Computed values

crystal  symmetry  case  theory  result  observed
Sc3AlCrN5  Pm, no. 6  -  r²SCAN  maximum atomic magnetic moment μ_max 2.37 μ_B; volume magnetization μ0M 0.00 T; energetic preference for ferromagnetism over the lowest-lying alternative ordering -110 meV per magnetic atom  -
RbAgSnBi2  I4mm, no. 107  -  r²SCAN  mean atomic volume 32.4 Å3/atom  -
Ca3Sn3O4  R-3m  -  r²SCAN  mean atomic volume 18.0 Å3/atom  -
eskolaite (Cr2O3)  -  -  r²SCAN+U  mean atomic volume 9.7 Å3/atom  volume = 9.65 Å³/atom (diffraction)
CuGa2PN4  I-42m  -  r²SCAN  net magnetic moment μ 0.00 Bohr magnetons per atom  -
Ag4Cu5O10  P-1, no. 2  -  SCAN  calculated band gap 0.00 eV  -
Sb2SiS6  P-1, no. 2  -  r²SCAN+rVV10  E_f -0.38 eV/atom  -
Co3B2  P-1, no. 2  -  r²SCAN  maximum atomic magnetic moment μ_max 1.46 μ_B; volume magnetization μ0M 0.79 T; spin polarization ratio at the Fermi energy (absolute value) 34 %  -
Sn2GeSi  P4/nmm  -  r²SCAN  mean atomic volume 22.9 Å3/atom  -
TaMoO4  P2/c, no. 13  -  r²SCAN  maximum atomic magnetic moment μ_max 1.52 μ_B; volume magnetization μ0M 0.00 T; energetic preference for ferromagnetism over the lowest-lying alternative ordering -173 meV per magnetic atom  -
(ClOF3)(ClF3)  P212121, no. 19  -  HSE06  calculated band gap 4.99 eV  -
YPdRuO5  C2/m, no. 12  -  r²SCAN  mass density 5.51 g/cm3; ΔE vs. competing phases 329 meV atom⁻¹; E_coh per atom 5.14 eV/atom; Fermi-level density of states 0.13 per eV per atom  -
TiVOsAl  F-43m, no. 216  -  r²SCAN  B0 194 GPa  -
Li4IrO4  I4/m, no. 87  -  HSE06  calculated lowest direct bandgap 2.55 eV  -
Zr2TiMo4CrN3  P4/mmm, no. 123  -  PBEsol  calculated band gap 0.00 eV  -
Sc2S3  R-3m, no. 166  no spin  r²SCAN+rVV10  E_f -2.14 eV/atom  Sc2S3 (Fddd): formation enthalpy = -1171.5 kJ/mol (298 K)
CsScS2  C2/c, no. 15  -  HSE06  calculated band gap 3.58 eV  -
Ti2VO6  Ima2, no. 46  -  r²SCAN+U  shear modulus 62 GPa; tensile modulus 166 GPa  -
NaCoTaO4  P4122, no. 91  -  r²SCAN+U  mean atomic volume 12.1 Å3/atom  -
MoNiIrSi2  Pbcm, no. 57  -  r²SCAN  mass density 10.18 g/cm3; ΔE vs. competing phases 146 meV atom⁻¹; E_coh per atom 5.80 eV/atom; Fermi-level density of states 0.50 per eV per atom  -
Sb2Te2S  R-3m, no. 166  -  rev-vdW-DF2  net magnetic moment μ 0.00 Bohr magnetons per atom  -
Sc2Au4ZnAl  P-3m1, no. 164  (0001)-oriented surface  r²SCAN  surface energy per unit area 1.44 J/m^2  -
TiSn2  I4/mmm  -  r²SCAN  net magnetic moment μ 0.00 Bohr magnetons per atom  -
CF4  C2/c  -  r²SCAN+rVV10  mass density 2.47 g/cm3; ΔE vs. competing phases -1143 meV atom⁻¹; E_coh per atom 4.25 eV/atom  -
K4TlAgS4  I222, no. 23  -  r²SCAN  B0 24 GPa  -
Mg3MnO4  R-3m  -  r²SCAN  B0 165 GPa  -
Bi3S5  C2/m  -  r²SCAN+rVV10  calculated band gap 1.12 eV  -
Bi2Sn2O5  P-1, no. 2  -  r²SCAN+rVV10  E_f -1.50 eV/atom  -
BPN2  Pmn21, no. 31  -  r²SCAN  mass density 3.15 g/cm3; ΔE vs. competing phases 214 meV atom⁻¹; E_coh per atom 5.43 eV/atom  -
perovskite KMgH3  -  (210)-oriented surface  r²SCAN  surface energy per unit area 0.59 J/m^2  -
ZnInPTe  P3m1, no. 156  light: sun, lifetime: 1, gap: HSE06, bands: semilocal  HSE06, with r²SCAN's spin-orbit correction  calculated absorber band gap in the cell 1.08 eV  -
Li8Mn3Hf4O15  Cm  -  r²SCAN+U  E(trial's own order) − E(lowest order found, collinear or not) 21.8 meV per magnetic atom; frozen-geometry noncollinear (NCL) energy gain 23.0 meV per magnetic atom; relative spin angle θ for the closest neighbors that are not collinear 121 degrees; E(lowest collinear) − E(noncollinear) 21.8 meV per magnetic atom; E(lowest coplanar or collinear) − E(noncoplanar) 0.0 meV per magnetic atom; EFM − E_min (minimum over collinear and non-collinear orders) 204 meV per magnetic atom  -